Simulation summary

rhombohedral WRe₃S₄Te₄ (R3m) by PET-MAD-S 1.6 (machine-learned potential) → frequency of the lowest Γ-point optical mode (negative values denote imaginary frequencies) 94.59 cm^-1
rhombohedral Hg₂STe (R3m), keeping the Cd₂STe lattice by GGA-PBEsol → frequency of the lowest Γ-point optical mode (negative values denote imaginary frequencies) 17.03 cm^-1
LiRuIn2 (Fm-3m), +3% biaxial strain in the (110) plane by GGA-PBEsol → frequency of the lowest Γ-point optical mode (negative values denote imaginary frequencies) 117.1 cm^-1
cubic calcium titanium trioxide (Pm3̄m), keeping the SrTiO₃ lattice by GGA-PBEsol → frequency of the lowest Γ-point optical mode (negative values denote imaginary frequencies) -168.0 cm^-1
tetragonal NiCu₂Be (P4/mmm) by MACE-MPA-0 (machine-learned potential) → frequency of the lowest Γ-point optical mode (negative values denote imaginary frequencies) 148.8 cm^-1
marcasite-type osmium diphosphide, uniaxial strain ε = +1% along [100] by r2SCAN meta-GGA → frequency of the lowest Γ-point optical mode (negative values denote imaginary frequencies) 155.4 cm^-1
hexagonal Ga₂SeS (P6₃mc), under biaxial strain of -0.75% in the (0001) plane by PBE+D3(BJ) → frequency of the lowest Γ-point optical mode (negative values denote imaginary frequencies) 21.28 cm^-1, mean clamped-ion dielectric constant 7.156, directionally averaged long-wavelength refractive index 2.675; vs experiment: unstrained Ga2SeS (alloy, P63/mmc): electronic permittivity = 6.21 (single-oscillator fit of optical refractive index)
trigonal Ge₅Si (P3m1), under biaxial strain of +0.75% in the (112̄0) plane by MACE-MPA-0 (machine-learned potential) → frequency of the lowest Γ-point optical mode (negative values denote imaginary frequencies) 64.68 cm^-1
Ga3PSb2 (I-4m2) by RPBE → frequency of the lowest Γ-point optical mode (negative values denote imaginary frequencies) 49.44 cm^-1
trigonal YLuO₃ (P3m1), under biaxial strain of +1.5% in the (0001) plane by GGA-PBE → frequency of the lowest Γ-point optical mode (negative values denote imaginary frequencies) 114.2 cm^-1, mean clamped-ion dielectric constant 4.484, directionally averaged long-wavelength refractive index 2.118, birefringence Δn (n_e − n_o) -0.029
rhombohedral AuAlO₂ (R3̄m) by SevenNet-0 (machine-learned potential) → frequency of the lowest Γ-point optical mode (negative values denote imaginary frequencies) 100.8 cm^-1
orthorhombic aluminum orthoniobate (Cmmm), uniaxial strain ε = +2% along [001] by GGA-PBE → frequency of the lowest Γ-point optical mode (negative values denote imaginary frequencies) -126.6 cm^-1
orthorhombic Mn₂NiGaAl₄ (Pmmm) by PET-OMat-S (machine-learned potential) → frequency of the lowest Γ-point optical mode (negative values denote imaginary frequencies) 85.63 cm^-1
trigonal BiSbTe₂ (P3m1) by MACE-MPA-0+D3(BJ) (machine-learned potential) → frequency of the lowest Γ-point optical mode (negative values denote imaginary frequencies) 21.39 cm^-1
trigonal Cd₂BiBr (P3m1) by SevenNet-0 (machine-learned potential) → frequency of the lowest Γ-point optical mode (negative values denote imaginary frequencies) 33.23 cm^-1
cubic Ga₃InSb₄ (P4̄3m) by PET-OMAD-S (machine-learned potential) → frequency of the lowest Γ-point optical mode (negative values denote imaginary frequencies) 43.47 cm^-1
L10 NiFe (P4/mmm), uniaxial strain ε = -0.8% along [001] by SevenNet-0 (machine-learned potential) → frequency of the lowest Γ-point optical mode (negative values denote imaginary frequencies) 175.7 cm^-1
BiInSe3, sheet by DFT-LDA → frequency of the lowest Γ-point optical mode (negative values denote imaginary frequencies) 36.46 cm^-1
gallium monosulfide, 2D form by MACE-MPA-0 (machine-learned potential) → frequency of the lowest Γ-point optical mode (negative values denote imaginary frequencies) 70.81 cm^-1
orthorhombic WMoSi₄ (Cmmm), (100) biaxial strain, ε_∥ = +3%, ε_⊥ = 0 by DFT-LDA → frequency of the lowest Γ-point optical mode (negative values denote imaginary frequencies) 163.4 cm^-1
hexagonal manganese diboride (P6/mmm) by CHGNet 0.3.0 (machine-learned potential) (remark: not the ground state) → frequency of the lowest Γ-point optical mode (negative values denote imaginary frequencies) 99.82 cm^-1
monoclinic SnGe₇SSe₇ (Pm) by rVV10 → frequency of the lowest Γ-point optical mode (negative values denote imaginary frequencies) 17.55 cm^-1
rock-salt ScN (Fm-3m), -1% biaxial strain in the (001) plane by SevenNet-l3i5 (machine-learned potential) → frequency of the lowest Γ-point optical mode (negative values denote imaginary frequencies) 288.8 cm^-1
Ga6Al2P7As (P3m1) by GFN1-xTB (tight binding) → frequency of the lowest Γ-point optical mode (negative values denote imaginary frequencies) 34.30 cm^-1